Computed values

Q: What does DFT-r2SCAN give for CuFeS₂ (I4̄2d, No. 122)?
A: The maximum local moment m_max is 3.36 μ_B, the J_s is 0.00 T and the min(E_non-FM) − E_FM is -391.6 meV per magnetic atom.
Experimentally, it has an ordered moment of 3.23 μB (chalcopyrite, tetragonal, for Fe, 300 K, powder neutron diffraction).

Q: What does DFT-HSE06 give for Ag(HF)(NO₃) (P2₁2₁2₁, No. 19)?
A: The calculated band gap is 3.8 eV.

Task: estimate the DFT-r2SCAN result for CaCuSnS₂ (P4/nmm, No. 129).
Answer: cell volume per atom 21 Å³ per atom

Task: estimate the DFT-r2SCAN result for BaRu₂O₅ (Cmmm, No. 65).
Answer: cell volume per atom 12 Å³ per atom

Q: What does DFT-r2SCAN give for VMn(100) (Pm3̄m, No. 221)?
A: The surface energy γ is 2.2 J m⁻².

Q: What does DFT-r2SCAN give for Ag₂HfGeO₅ (C2/m, No. 12) (no spin)?
A: The enthalpy of formation is -1.9 eV per atom.

Q: What does DFT-r2SCAN give for ZrCoRh₂ (I4/mmm, No. 139)?
A: The cell volume per atom is 15 Å³ per atom.

Task: estimate the r2SCAN+U+rVV10 result for Fe₇Si₃O₁₀(OH)₈ (P1, No. 1) (remark: the magnetic order is undecided).
Answer: maximum local moment m_max 4.01 μ_B, J_s 0.64 T and min(E_non-FM) − E_FM -26 meV per magnetic atom

Q: What does DFT (r2SCAN) give for La₂NiRuO₆ (P2₁/c, No. 14) (start: r²SCAN)?
A: The starting DFT (r2SCAN) gap for G0W0 is 0.22 eV.

Task: estimate the DFT-r2SCAN result for BiRuO4 (Fdd2).
Answer: cell volume per atom 13 Å³ per atom

Task: estimate the r2SCAN+rVV10 result for Cu₂MoTe₅ (P1̄, No. 2).
Answer: enthalpy of formation -0.1 eV per atom

Q: What does DFT-r2SCAN give for W₇Ge₃ (P4/mmm, No. 123) (no spin)?
A: The enthalpy of formation is 0.1 eV per atom.

Q: What does DFT-r2SCAN give for YAlO3 (Pnma)?
A: The bulk modulus B_0 is 210 GPa.
As measured, YAlO3 (Pnma) has a bulk modulus of 192 GPa (isothermal equation of state from diffraction to 8.8 GPa).

Q: What does G0W0 from HSE06 with spin-orbit coupling give for BiAs (R3̄m, No. 166) (start: HSE06)?
A: The energy margin of the topological classification (G0W0) is 0.59 eV, the signed inversion gap at the G0W0 level (negative when bands are inverted) is -1.87 eV and the lasting inversion energy E_inv at the G_0W_0 level is -0.59 eV.

Q: What does r2SCAN+rVV10 give for Ce₂Co₃P₂N₂ (P4/nmm, No. 129)?
A: The cell volume per atom is 13 Å³ per atom.

Task: estimate the r2SCAN+rVV10 result for ScAlP₂ (I4₁/amd, No. 141).
Answer: calculated band gap 0.0 eV